How well do first-principles methods describe C5H9ClI5N5O (P-1)?

Volume
- calculated, r2SCAN+rVV10: 16.31 Å³/atom
- lab: 16.88 Å³/atom (293 K, diffraction)